Calculated properties

| Compound | Symmetry | Case | experimental value | Theory | Result |
|---|---|---|---|---|---|
| trigonal Ga1 N2 Y1 | P3m1 | - | - | SevenNet-l3i5 (machine-learned potential) | isotropic shear modulus μ (Hill approximation) 31.41 GPa; E_VRH 86.92 GPa; elastic constant C11 172.4 GPa; elastic constant C12 85.68 GPa; elastic constant C13 105.4 GPa; elastic constant C33 186.8 GPa |
| rock-salt potassium bromide | - | - | shear modulus 7.9 GPa, Young's modulus 27 GPa, C11 33.3 GPa (single crystal, 298 K), C12 5.8 GPa (NaCl type, single crystal, 298 K, adiabatic), C44 5 GPa (NaCl type, single crystal) | GGA-PBEsol | isotropic shear modulus μ (Hill approximation) 8.17 GPa; E_VRH 20.85 GPa; elastic constant C11 36.99 GPa; elastic constant C12 4.81 GPa; elastic constant C44 5.00 GPa |
| zinc-blende GaSb | F-43m | - | shear modulus 34.2 GPa (isotropic average of measured elastic constants), Young's modulus 76 GPa (sphalerite), C11 88.4 GPa (at 298 K, from ultrasonic wave velocities), C12 40.4 GPa (ZnS type, single crystal, adiabatic), C44 43.16 GPa (298 K, ultrasonic wave velocities), Poisson's ratio 0.31 (zincblende) | PET-OMAD-S (machine-learned potential) | isotropic shear modulus μ (Hill approximation) 26.04 GPa; E_VRH 66.15 GPa; elastic constant C11 70.71 GPa; elastic constant C12 36.60 GPa; elastic constant C44 34.59 GPa; Hill-averaged Poisson ratio 0.270 |
| cubic ordered AlAs0.25P0.75 | P-43m | - | - | PET-OMat-S (machine-learned potential) | isotropic shear modulus μ (Hill approximation) 45.09 GPa; E_VRH 113.6 GPa; highest zone-center phonon frequency of the computed cell 415.6 cm-1; E_mix (ref. AlP and AlAs, both F-43m) 4.913 meV per atom; Hill-averaged Poisson ratio 0.260; empirical-model Hv 6.808 GPa |
| HfTi3C4 | P4/mmm | - | - | PET-MAD-S 1.6 (machine-learned potential) | isotropic shear modulus μ (Hill approximation) 174.4 GPa; E_VRH 417.3 GPa; elastic constant C11 461.6 GPa; elastic constant C12 129.0 GPa; elastic constant C13 98.07 GPa; elastic constant C33 489.6 GPa |
| tetragonal magnesium dicarbide | I4/mmm | - | - | GGA-PBEsol | isotropic shear modulus μ (Hill approximation) 35.26 GPa; E_VRH 91.30 GPa; elastic constant C11 103.4 GPa; elastic constant C12 18.36 GPa; elastic constant C13 44.42 GPa |
| cubic Ag1 Al1 Cu1 | F-43m | - | - | PET-OMAD-S (machine-learned potential) | isotropic shear modulus μ (Hill approximation) 8.72 GPa; E_VRH 25.36 GPa; elastic constant C11 107.3 GPa; elastic constant C12 87.68 GPa; elastic constant C44 8.05 GPa; Hill-averaged Poisson ratio 0.455 |
| zinc-blende ZnS | F-43m | +2.4% biaxial strain in the (001) plane | unstrained ZnS (cubic, F-43m): shear modulus 33 GPa (polycrystal, 293 K); unstrained ZnS (sphalerite, F-43m): Poisson's ratio 0.29 (CVD material), longitudinal speed of sound 5.38 km/s (isotropic polycrystal average); unstrained ZnS (zincblende, F-43m): Young's modulus 75 GPa | GGA-PBEsol | isotropic shear modulus μ (Hill approximation) 34.22 GPa; E_VRH 88.90 GPa; E_strained − E_unstrained 5.316 meV per atom; Hill-averaged Poisson ratio 0.299; polycrystalline longitudinal sound velocity 5.359 km s⁻¹ |